First-principles data

Q: What does PET-OMAD-S (machine-learned potential) give for InGa5PAs5 (space group P3m1)?
A: The E<sub>f</sub> is -0.28 eV per atom.

Q: What does SevenNet-l3i5 (machine-learned potential) give for Cd<sub>2</sub>Zn<sub>2</sub>SSe<sub>3</sub> (space group Pm)?
A: The E<sub>f</sub> is -0.66 eV per atom.

Q: What does HSE06@PBE give for MgZnO2 (space group P4/mmm) (-0.8% uniaxial strain along [110])?
A: The calculated minimum vertical band gap is 4.229 eV.
Experimentally, MgZnO2 (alloy, P63mc) has a band gap of 4.5 eV (film).

Q: What does HSE06 hybrid DFT give for Sr<sub>2</sub>CaF<sub>6</sub> (space group Immm)?
A: The calculated minimum vertical band gap is 9.251 eV.

Task: estimate the MACE-MPA-0 (machine-learned potential) result for NaBiHf<sub>2</sub>O<sub>6</sub> (space group R3) (remark: without LO-TO splitting).
Answer: ω<sub>max</sub>(Γ) 756 1/cm

Task: estimate the optB88-vdW result for CuInSe2 (space group P-4m2) (+1% uniaxial strain along [001]).
Answer: strain energy E<sub>s</sub> 0.256 meV/atom and applied uniaxial stress (σ > 0 for tension) 0.306 GPa

Q: What does DFT-LDA give for HgMgSeTe (space group Pmm2)?
A: The wavenumber of the lowest-lying optical phonon at the Brillouin zone centre (negative if imaginary) is 24.91 1/cm.

Q: What does DFT (PBEsol) give for Li<sub>2</sub>NiCuO<sub>4</sub> (space group P2/m)?
A: The ρ is 4.882 g/cm³, the mean NN distance is 1.912 angstrom, the a is 4.976 angstrom, the b-axis length is 2.770 angstrom, the cell parameter along the c axis is 5.029 angstrom and the interaxial angle β in the conventional cell is 101.0 deg.